crystal & symmetry & system & theory & volume [Å³ per atom] & observed \\
\hline
SnTiF6 & Fm-3m & - & DFT-PBEsol & 19.2 & - \\
orthorhombic ordered Cd0.8Hg0.2S0.8Te0.2 & Imm2, #44 & -1% (001) biaxial strain & DFT-PBEsol & 26.4 & - \\
tetragonal barium tungsten oxide & I4_1/amd, #141 & - & DFT-HSE06 & 19.4 & - \\
cubic V2MoRh & Fm-3m, #225 & - & DFT-r2SCAN & 13.8 & - \\
tetragonal ordered Hg0.5Zn0.5S & I-42d, #122 & - & PET-OMAD-S (machine-learned potential) & 22.0 & - \\
trigonal Zr2PtS4Se2 & P3m1, #156 & - & r²SCAN+D3(BJ) & 22.3 & - \\
hexagonal molybdenum mononitride & P6_3/mmc, #194 & uniaxial [0001] strain of +1.5% & DFT-r2SCAN & 10.1 & unstrained MoN (P63mc): volume 10.01 Å³/atom (diffraction) \\
monoclinic SnZrSi2O7 & C2, #5 & - & DFT-r2SCAN & 12.8 & - \\
HRhS2 & Pmn21 & -2% biaxial strain in the (010) plane & rVV10 & 16.0 & - \\
monoclinic Pb2WO5 & C2/c, #15 & - & HSE12 & 15.0 & - \\
tetragonal TaNi2Cu & P4/mmm, #123 & - & MACE-MPA-0 (machine-learned potential) & 12.9 & - \\
rhombohedral ordered Sr0.5Ca0.5S & R-3m, #166 & +2% (10-10) biaxial strain & AM05 & 25.5 & - \\
orthorhombic caesium lead chloride & Cmcm, #63 & - & DFT-HSE06 & 35.1 & CsPbCl3 (Pm-3m): volume 35.22 Å³/atom (diffraction) \\
monoclinic Ag2HgGeS2Te2 & C2, #5 & - & DFT-r2SCAN & 27.1 & - \\
orthorhombic CoPtAl2 & Pmc2_1, #26 & - & r²SCAN+rVV10 & 13.4 & - \\
Ti3TaIn2 & P4/mmm & - & r²SCAN-L & 18.6 & - \\